{"formula": "Sr3Ta6Si4O26", "sg": "P-62m, no. 189", "expt.": "volume = 13.47 Å³/atom (diffraction)", "xc": "DFT (r2SCAN)", "volume per atom [Å^3/atom]": 13.5}
{"formula": "Mg3NF3", "sg": "Pm-3m, no. 221", "expt.": "volume = 10.71 Å³/atom (diffraction)", "xc": "DFT (r2SCAN)", "volume per atom [Å^3/atom]": 10.6}
{"formula": "TaIr7", "sg": "Fm-3m, no. 225", "xc": "DFT (r2SCAN)", "volume per atom [Å^3/atom]": 14.5}
{"formula": "KLaO2", "sg": "R-3m, no. 166", "expt.": "volume = 18.49 Å³/atom (diffraction)", "xc": "DFT (r2SCAN)", "volume per atom [Å^3/atom]": 18.6}